First-principles data

With MACE-MPA-0 (machine-learned potential), we obtain for rhombohedral SnZrPb2O6 (R3m, No. 160) a softest optical mode frequency at q = 0 (negative if unstable) of -84.37 cm⁻¹.
Calculations on orthorhombic EuLiSb (Pnma, No. 62) with PBE+U yield a formation energy per atom of -0.96 eV/atom.
With GW (G0W0@PBE), we obtain for SnSi7 (P-43m) (-0.5% biaxial strain in the (001) plane) a calculated minimum direct band gap of 0.603 eV.
Calculations on berlinite-type GaPO4 (+2.4% (0001) biaxial strain) with PET-OMat-S+D3(BJ) (machine-learned potential) yield a cell volume per atom of 13.4 Å^3/atom. As measured, unstrained GaPO4 (P3121) has a volume of 12.74 Å³/atom (293 K, diffraction).
With PBEsol, we obtain for Mn6NiAlC2 (P4/mmm) an electronic density of states near the Fermi level (within about 0.2 eV) of 0.922 states/eV per atom, a spin polarisation of the electronic states near the Fermi level of -1.75 %, a polycrystalline shear modulus in the Voigt-Reuss-Hill approximation of 115.5 GPa, a Hill Young's modulus E_H of 290.2 GPa, an elastic tensor component C11 of 451.1 GPa and an elastic tensor component C12 of 82.44 GPa.
With MACE-MPA-0 (machine-learned potential), we obtain for hexagonal Co6NbTi (P-6m2, No. 187) (shear strain of +2.25% between the [0001] and [1-100] directions) a strain energy per atom of 1.119 meV per atom and a shear stress of 1.316 GPa.
Calculations on cubic ZrSnO3 (Pm-3m, No. 221) with PBE yield a calculated VBM–CBM gap of 1.74 eV.
Calculations on hcp Zn (P6_3/mmc, No. 194) (-1% [0001] uniaxial strain) with r2SCAN yield a cell volume per atom of 14.2 Å^3/atom. Experiment gives unstrained Zn (P63/mmc) a volume of 15.21 Å³/atom (diffraction).
With PBEsol, we obtain for tetragonal HgK2F4 (I4/mmm, No. 139) (remark: without LO-TO splitting) a highest-frequency Γ mode without LO–TO splitting of 389 cm⁻¹.
With PBEsol, we obtain for monoclinic NiPt7Ge3Si5 (Pm, No. 6) (+2.4% (001) biaxial strain) an electronic density of states near the Fermi level (within about 0.4 eV) of 0.270 states/eV per atom, a strain energy per atom of 13.18 meV per atom and a mean biaxial stress (tension positive) of 5.718 GPa.
Calculations on NiPt (Pm-3m) (at 1.5 GPa) with optB88-vdW yield an electronic density of states near the Fermi level (within about 0.2 eV) of 1.690 states/eV per atom, an average v_F of 3.206 10⁵ m/s and an enthalpy difference with respect to the CuPt-type structure of 21.43 meV per atom.
With PBE, we obtain for rhombohedral NbTaLi2O6 (R3, No. 146) (+0.75% (0001) biaxial strain) a (0001) out-of-plane strain of -0.418 %.
Calculations on NbMoN2 (P63/mmc) (-3% biaxial strain in the (0001) plane) with RPBE yield an electronic density of states near the Fermi level (within about 0.2 eV) of 0.309 states/eV per atom.
With r2SCAN, we obtain for hexagonal ReTiS2Se2 (P-6m2, No. 187) an electronic density of states near the Fermi level (within about 0.2 eV) of 0.507 states/eV per atom, a spin polarisation of the electronic states near the Fermi level of 81.56 % and a largest atomic spin magnetic moment of 0.656 μ_B.
Calculations on monoclinic NbTaCN (Pm, No. 6) with PBEsol yield an electronic density of states near the Fermi level (within about 0.2 eV) of 0.532 states/eV per atom.
Calculations on orthorhombic V3GeN (Cmcm, No. 63) (at 2.5 GPa) with LDA yield an electronic density of states near the Fermi level (within about 0.2 eV) of 0.764 states/eV per atom.
Calculations on hexagonal diamond Si (+4.5% (0001) biaxial strain) with EDIP (force field) yield a cell volume per atom of 21.3 Å^3/atom. In the lab, unstrained Si (Fd-3m) shows a volume of 20.02 Å³/atom (298 K, diffraction).
With r2SCAN, we obtain for monoclinic Ti4CN3 (C2/m, No. 12) a calculated VBM–CBM gap of 0.00 eV.
With PBE, we obtain for tetragonal TaBiYKO6 (P4mm, No. 99) a cell volume per atom of 17.4 Å^3/atom.
Calculations on tetragonal Cu2OSe (P-4m2, No. 115) (+0.8% (001) biaxial strain) with PBE yield an electronic density of states near the Fermi level (within about 0.2 eV) of 0.443 states/eV per atom, an average v_F of 4.668 10⁵ m/s, a strain energy per atom of 0.547 meV per atom and a mean biaxial stress (tension positive) of 0.807 GPa.
Calculations on rhombohedral AlBiS3 (R3c, No. 161) with PBEsol yield a cell volume per atom of 20.9 Å^3/atom.
Calculations on monoclinic Hf2CN (C2/m, No. 12) (ordered R-3m structure) with PBE yield a cell volume per atom of 12.1 Å^3/atom.
With rev-vdW-DF2, we obtain for hexagonal Ge2SiC (P-6m2, No. 187) a cell volume per atom of 20.1 Å^3/atom.
Calculations on monoclinic SnSiO4 (P2, No. 3) (+2% [010] uniaxial strain) with r2SCAN yield a calculated VBM–CBM gap of 2.88 eV.
Calculations on orthorhombic Ti3WSi4 (Pmm2, No. 25) with PW91 yield an electronic density of states near the Fermi level (within about 0.2 eV) of 0.483 states/eV per atom.
Calculations on monoclinic GaMnSe2I (P2/m, No. 10) with HSE06 yield a magnetization M of 0.00 μB per atom.
With PBEsol, we obtain for rhombohedral MgCd3S3Se (R3m, No. 160) a softest optical mode frequency at q = 0 (negative if unstable) of 48.07 cm⁻¹, a relative permittivity ε_r (electronic contribution, averaged over directions) of 5.989 and an orientationally averaged refractive index in the long-wavelength limit of 2.447.
Calculations on rhombohedral NbWCSi (R3m, No. 160) with MACE-MPA-0 (machine-learned potential) yield a B_0 of 170 GPa.
With PBEsol, we obtain for monoclinic NiCo2RuSi8 (Cm, No. 8) (shear strain of +6.75% between the [001] and [010] directions) a calculated VBM–CBM gap of 0.00 eV.
Calculations on cubic AgAuMg2 (Fm-3m, No. 225) with LDA yield a cell volume per atom of 16.7 Å^3/atom.
With PET-MAD-S 1.6 (machine-learned potential), we obtain for rhombohedral Zn2SeTe (R3m, No. 160) (-3% (0001) biaxial strain) a strain energy per atom of 16.49 meV per atom and a mean biaxial stress (tension positive) of -3.603 GPa.
With PBEsol, we obtain for rhombohedral SiGe (R3m, No. 160) a cell volume per atom of 21.3 Å^3/atom.